Calculated properties

Copper substituting for iridium in Ir4Ni (C2/m, no. 12) (1 in every 24 substituted) was studied in SG4 (remark: doubtful: it includes the strain energy of another functional's geometry), where its energy of substitution equals 0.39 eV.
Within DFT (LDA), a neutral Al-on-W antisite in WCrFeAl (F-43m) (32-atom cell, from the pure elements) (remark: doubtful: it includes the strain energy of another functional's geometry) is found to have a defect formation energy of -0.13 eV.
A (001) slab of MgN3Zr2 (Pnma, no. 62) (film 14.3 angstroms in thickness) was studied in hybrid DFT (HSE06), where its theoretical band gap equals 0.00 eV.
A (010) slab of Rh5V (Cmmm, no. 65) (film 22.5 angstroms in thickness) was studied in LDA (VWN), where its theoretical band gap equals 0.00 eV.
Within hybrid DFT (HSE06), Ag3CuO8Sc4 (R-3m, no. 166) is found to have a theoretical band gap of 3.43 eV.
Within SG4, the (100) surface of Rh3Cu7 (C2/m) (12.9 Å film) is found to have a work function Φ of 4.28 eV.
Within hybrid DFT (HSE06), the (10-10) surface of C14 TiCr2 (P63/mmc) (12.5 Å film) is found to have a density of states within about 0.2 eV of the Fermi energy of 0.582 states/eV per atom.
Within optB88-vdW, a neutral vacancy on the magnesium sublattice in AgMg2Ni (Fm-3m, no. 225) (32-atom cell, chemical potentials of the pure elements) (remark: doubtful: it includes the strain energy of another functional's geometry) is found to have a defect formation energy of 2.02 eV.
Within DFT (PBEsol), neutral copper on the arsenic site in As2Cu3K3 (R-3m, no. 166) (32-atom cell, chemical potentials of the pure elements) is found to have a defect formation energy of 3.20 eV.
Within PBEsol+D3(BJ), a neutral H interstitial in RbKAuP (Ama2) (32-atom cell, from the pure elements) (remark: doubtful: it includes the strain energy of another functional's geometry) is found to have a defect formation energy of 0.74 eV.
Within PET-OMat-S (machine-learned potential), GeNi2Sr (R-3m, no. 166) is found to have a formation energy per atom of -0.41 eV atom⁻¹.
Within DFT (PBEsol), zinc substituting for thallium in DyTl3 (Pm-3m, no. 221) (1 in every 24 substituted) is found to have a lattice parameter along the a axis of 4.677 Å, an average nearest-neighbor distance at the 12-coordinate dopant site of 3.252 Å and a ΔV/V (per-atom volumes) of -0.981 %.
The (100) surface of Ga4NPAs2 (I-42m) (13.3 Å film) was studied in AM05, where its VBM depth below vacuum equals 4.51 eV.
Within hybrid DFT (HSE06), Fe6Co5Ni (P-3m1) is found to have a magnetic moment per atom of 2.50 μ_B/atom.
Within DFT (PBEsol), BaF6V (R-3m, no. 166) is found to have a maximum local spin moment of 0.815 Bohr magnetons.
B2 AuTm was studied in PBEsol+U, where its density of states within about 0.2 eV of the Fermi energy equals 3.970 states/eV per atom, its average Fermi velocity equals 1.121 10⁵ m/s, its spin polarisation near the Fermi level equals -85.23 % and its maximum local spin moment equals 1.441 Bohr magnetons.
A (110) slab of IrRu (I41/amd, no. 141) (film 8.1 angstroms in thickness) was studied in DFT (PBEsol), where its density of states within about 0.2 eV of the Fermi energy equals 1.240 states/eV per atom.
Within DFT (PBEsol), In2AsPS4Se4 (C2) is found to have an effective mass of electrons of 0.78 mₑ.
Within DFT (r2SCAN), phosphorus substituting for selenium in stannite copper cadmium tin selenide (1 in every 16 substituted) is found to have a lattice parameter along the a axis of 5.816 Å, a c of 11.51 Å, an average nearest-neighbor distance at the 4-coordinate dopant site of 2.361 Å and a ΔV/V (per-atom volumes) of -0.965 %.
Within DFT (PBEsol), FeMnSnTa (F-43m, no. 216) is found to have a formation energy per atom of -0.16 eV atom⁻¹.
Thallium substituting for indium in InPt4Sr (F-43m, no. 216) (1 in every 4 substituted) was studied in WC, where its density of states within about 0.4 eV of the Fermi energy equals 0.409 states/eV per atom.
Cerium substituting for barium in rocksalt barium oxide (Fm-3m, no. 225) (12.5% Ce-doped) was studied in r2SCAN+SOC (remark: doubtful: the moment doesn't fit the electron count, so bands are partly filled on this k-mesh), where its total magnetic moment per cell equals 0.947 Bohr magnetons, its maximum local spin moment equals 0.852 Bohr magnetons and its maximum absolute site-resolved orbital moment m_orb equals 0.178 Bohr magnetons.
Within DFT (PBEsol), Fe2Ge (P-62m, no. 189) is found to have a lowest zone-center optical phonon frequency (negative if imaginary) of 84.64 cm^-1.
A (10-10) slab of CoPt5 (P-62m, no. 189) (film 12.3 angstroms in thickness) was studied in DFT (r2SCAN) (remark: doubtful), where its density of states within about 0.2 eV of the Fermi energy equals 1.003 states/eV per atom and its spin polarisation near the Fermi level equals -44.84 %.
AlY2Zn (Amm2, no. 38) was studied in hybrid DFT (HSE06), where its density of states within about 0.4 eV of the Fermi energy equals 0.694 states/eV per atom.
Within HSE12+SOC, the (110) surface of BaCa3Ge2 (Pmc21) (13.0 Å film) is found to have an E_vac − E_CBM of 1.86 eV.
Measurements on CoNi (alloy, Fm-3m) find an ordered moment of 1.8 μB (for Co, neutron diffuse scattering). Within DFT (PBEsol), CoNi (R-3m) is found to have a density of states within about 0.4 eV of the Fermi energy of 1.205 states/eV per atom, a spin polarisation near the Fermi level of -59.15 % and a maximum local spin moment of 1.639 Bohr magnetons.
Within DFT (r2SCAN), Hg substituting for Ga (site 1 of 3) in Y2RhNi3Ga4 (C222) (1 in 12) is found to have an energy of substitution of 1.24 eV.
Within PET-OMAD-S (machine-learned potential), AuHf2Pt (P21/m, no. 11) is found to have a lowest zone-center optical phonon frequency (negative if imaginary) of 53.84 cm^-1.
Within hybrid DFT (HSE06), a (100) slab of IrPt (P4/nmm, no. 129) (film 8.2 angstroms in thickness) is found to have a theoretical band gap of 0.00 eV.
A (11-20) slab of As2Li4Sr (R-3m, no. 166) (film 6.6 angstroms in thickness) was studied in DFT (LDA), where its E_vac − E_CBM equals 3.52 eV.
Within rev-vdW-DF2, platinum substituting for nickel in NbNiTa (Fmmm, no. 69) (1 in every 12 substituted) is found to have a density of states within about 0.4 eV of the Fermi energy of 0.989 states/eV per atom.